Calculated properties

* Fm-3m Pt(111) on R-3c Ga2O3(0001): r²SCAN+rVV10 with HSE06 band edges (remark: this method failed a lab check: a barrier's change between two metals on one substrate) electron injection barrier 1.87 eV, hole injection barrier 2.77 eV [experiment: Pt on Ga2O3 (β): Schottky barrier for electrons 1.04 eV (298 K, Pt/Au contact on bulk crystal)]
* In0.6875Ga0.3125As/In0.125Al0.875As0.4375Sb0.5625 on In0.75Al0.25As(001): HSE06 with spin–orbit coupling CBO (In0.125Al0.875As0.4375Sb0.5625 relative to In0.6875Ga0.3125As) 1.15 eV, VBO (In0.6875Ga0.3125As relative to In0.125Al0.875As0.4375Sb0.5625) -0.0448 eV, computed E_g(In0.6875Ga0.3125As) 0.405 eV, computed E_g(In0.125Al0.875As0.4375Sb0.5625) 1.51 eV
* monoclinic Ca2HfSnO6 (P2_1/c), partner: Al(001): r²SCAN+rVV10 DFT (r2SCAN+rVV10) work of adhesion to the aluminum (001) surface 1.79 J m⁻², wetting ratio with the aluminum (001) surface calculated using r2SCAN with the rVV10 van der Waals correction 0.73
* TiO2(110) (P4_2/mnm) on top of CdSnP2(101) (I-42d): r²SCAN+rVV10 work per unit area to separate the interface into two free surfaces 0.580 J m⁻², minimum interfacial distance 2.31 Å, interface dipole Δ 0.407 eV
* orthorhombic Mn3Fe3Co2Ni4 (Pmm2): DFT (r2SCAN) heat of formation -0.19 eV/atom
* CoSn2(101) (I4/mcm)/Ba2BiSbO6(10-14) (R-3) stack: r²SCAN+rVV10 with HSE06 band edges (remark: this method failed a lab check: a barrier's change between two metals on one substrate) electron injection barrier 1.24 eV, hole injection barrier 1.46 eV
* trigonal Sc5Ti6B10C6 (P-3m1): r²SCAN+rVV10 shear modulus 195 GPa, Young's modulus of elasticity 452 GPa
* GeO2(110) (P4_2/mnm) on top of TiO2(110) (P4_2/mnm), lattice match 2: r²SCAN+rVV10 work per unit area to separate the interface into two free surfaces 2.39 J m⁻², minimum interfacial distance 1.90 Å, interface dipole Δ 0.959 eV
* Ni(110) (Fm-3m) on top of MoTe2(0001) (P6_3/mmc): r²SCAN+rVV10 minimum interfacial distance 2.38 Å, interface dipole Δ -0.0313 eV
* SrSe(100) (Fm-3m) on top of Ca4As2O(001) (I4/mmm): r²SCAN+rVV10 work per unit area to separate the interface into two free surfaces 1.23 J m⁻², minimum interfacial distance 2.85 Å, interface dipole Δ -0.0879 eV
* Fm-3m BaS(100) on P63/mmc BN(0001): r²SCAN+rVV10 with HSE06 band edges VBO (BaS relative to BN) 1.94 eV, CBO (BaS relative to BN) -0.517 eV
* Ti(0001) (P6_3/mmc)/CuAlS2(101) (I-42d) stack: r²SCAN+rVV10 with HSE06 band edges (remark: this method failed a lab check: a barrier's change between two metals on one substrate) electron injection barrier 1.29 eV, hole injection barrier 1.85 eV
* Co2FeAl(111) (Fm-3m) on top of MgSb2O6(001) (P4_2/mnm): r²SCAN+rVV10 (remark: this method failed a lab check: work of separation) work per unit area to separate the interface into two free surfaces 3.50 J m⁻²
* hexagonal Y3NiRh2Al3 (P-62m): DFT (PBEsol) heat of formation -0.79 eV/atom
* Au2O3(110) (Fdd2) on top of Ge(100) (Fd-3m): r²SCAN+rVV10 minimum interfacial distance 1.76 Å, interface dipole Δ 2.23 eV
* Al(100) (Fm-3m) on top of ErMg(100) (Pm-3m): r²SCAN+rVV10 work per unit area to separate the interface into two free surfaces 2.42 J m⁻², minimum interfacial distance 2.90 Å, work function difference (Al minus ErMg) 1.21 eV
* Pt3InSn (R-3m): DFT (r2SCAN) heat of formation -0.52 eV/atom
* Ti(0001) (P6_3/mmc)/4H SiC(0001)B stack, lattice match 4: r²SCAN+rVV10 with HSE06 band edges (remark: this method failed a lab check: a barrier's change between two metals on one substrate) electron injection barrier 1.05 eV, hole injection barrier 2.09 eV
* Al(100) (Fm-3m) on top of SrHBr(001) (P4/nmm): r²SCAN+rVV10 (remark: this method failed a lab check: work of separation) work per unit area to separate the interface into two free surfaces 0.234 J m⁻²
* WSSe monolayer (S side down) contacted by Tl(10-10): r²SCAN+rVV10 W_ad (unrelaxed) 0.417 J m⁻², vertical distance between the monolayer and the surface 2.98 Å, contact work function 3.64 eV, change in E_vac after adding the 2D layer -0.0432 eV
* PbF2(111) (Fm-3m) on top of Bi2S3(100) (Pnma): r²SCAN+rVV10 with HSE06 band edges VBO (PbF2 relative to Bi2S3) -1.52 eV, CBO (PbF2 relative to Bi2S3) 2.28 eV
* TiN(100) (Fm-3m) on top of Nb3Te4(10-10) (P6_3/m): r²SCAN+rVV10 minimum interfacial distance 2.17 Å
* γ′-Ni3Al (Pm-3m): DFT (r2SCAN) maximum local moment m_max 0.36 Bohr magnetons, magnetisation μ_0M 0.24 T, magnitude of the spin polarisation P at the Fermi energy 60 %, min(E_non-FM) − E_FM 27 meV per magnetic atom [experiment: ordered moment 0.075 μB (cubic Cu3Au type (L1_2), for Ni, magnetisation), saturation moment per atom 0.0575 μB (L12)]
* Cmcm ScSi(111) on I4/mmm NbPd3(101): r²SCAN+rVV10 work per unit area to separate the interface into two free surfaces 3.43 J m⁻², minimum interfacial distance 2.26 Å, work function difference (ScSi minus NbPd3) -0.468 eV